crystal	symmetry	system	theory	remark	result	measured
rhombohedral In2SeS	No. 160	-	PBE+D3(BJ)	-	volume 28 Å^3/atom	-
wurtzite cadmium sulfide	No. 186	+2.4% biaxial strain parallel to (11-20)	HSE06@PBE	-	calculated electronic band gap 1.9 eV	unstrained CdS (P63mc): band gap = 2.42 eV
monoclinic Fe3Mn	No. 12	+0.75% axial strain in the [100] direction	TPSS	-	calculated electronic band gap 0.0 eV	-
orthorhombic NiCo2FeB4	No. 38	-1.2% axial strain in the [001] direction	PET-OMat-S (machine-learned potential)	-	volume 8 Å^3/atom	-
WNb3S4Se4	-	sheet, uniaxial strain of +1% in the sheet plane, transverse to the shortest primitive vector	WC	doubtful	E_vac − E_F 5.6 eV	-
InGaPAs	Pmm2	+1% biaxial strain in the (100) plane, other dimensions held	PBE+D3(BJ)	-	calculated E_g^dir 0.167 eV	-
Mn2NiPdSb2	R3m	-	PBEsol	-	mass density 8.079 g cm⁻³; average nearest-neighbor distance ⟨d_NN⟩ 2.533 Å; cell parameter a 4.210 Å; c lattice constant 20.83 Å; average Pd-site bond length (8 nearest neighbors) 2.633 Å	-
rhombohedral NiMgO2	No. 166	-	LDA	-	max. atomic spin moment m_s 1.510 Bohr magnetons	-
tetragonal In3P2As	No. 119	-	PBE	-	volume 27 Å^3/atom	-
Al2Ga2P3As	Pm	-	PBEsol	-	ΔE_f -0.4 eV/atom	-
trigonal Al3In2ScN6	No. 156	-	PBEsol	-	ΔE_f -0.9 eV/atom	-
monoclinic Pb6S3SeTe2	No. 10	-	HSE06@PBE	-	calculated electronic band gap 0.5 eV	-
rhombohedral AlInPSb	No. 160	-	LDA	-	minimum optical phonon frequency ω_min at the Γ point (imaginary modes negative) 51.85 cm-1	-
trigonal MoWSSe3	No. 156	-	GFN1-xTB (tight binding)	-	calculated electronic band gap 0.9 eV	-
theta-CuGa2	No. 123	-	rSCAN	-	near-Fermi-level density of states (DOS, window half-width ≈ 0.2 eV) 0.311 states/eV per atom; Fermi-surface average of v_F 11.37 10⁵ m/s	-
6H-barium titanate	-	under +2.25% shear between [0001] and [1-100]	PBE	-	calculated electronic band gap 1.8 eV	unstrained BaTiO3 (phase not stated): band gap = 3.41 eV (polycrystal, thermal gap extrapolated to 0 K from high-temperature redox enthalpies, high-temperature equilibrium conductivity)
cubic lead titanate	-	starting symmetry: Pmmm	rVV10	doubtful: it includes the strain energy of another functional's geometry	ΔE (vs. I4/m phase) -9.79 meV atom⁻¹	-
monoclinic Nb3Ta2N5	No. 12	-	SevenNet-l3i5 (machine-learned potential)	-	ΔE_f -0.9 eV/atom	-
orthorhombic Ti2Pt	No. 71	-	PET-MAD-S 1.6 (machine-learned potential)	-	ΔE_f -0.3 eV/atom	-
hexagonal dinickel germanide (Ni2Ge)	No. 194	under 20 GPa pressure	LDA	-	volume 10 Å^3/atom	-
hexagonal Ac3Ge	No. 194	-	PBEsol	doubtful	near-Fermi-level density of states (DOS, window half-width ≈ 0.2 eV) 1.081 states/eV per atom	-
Pd2InAl3	Fmm2	-	PBEsol	-	cell parameter a 5.390 Å; b-axis lattice constant 8.887 Å; c lattice constant 8.475 Å; mass density 6.685 g cm⁻³; average nearest-neighbor distance ⟨d_NN⟩ 2.632 Å; min. Pd–1NN distance 2.596 Å	-
cubic SnZrBa2O6	No. 225	under 2 GPa pressure	PBEsol	-	effective mass of electrons 0.46 m₀	-
monoclinic NbRuSr2O6	No. 12	+1.6% biaxial strain parallel to (001)	PBEsol	-	near-Fermi-level density of states (DOS, window half-width ≈ 0.2 eV) 0.335 states/eV per atom; near-E_F spin polarization -72.67 %; max. atomic spin moment m_s 0.749 Bohr magnetons; total energy per atom referenced to zero strain 4.656 meV atom⁻¹; ⟨σ_∥⟩ (tension positive) 3.978 GPa	-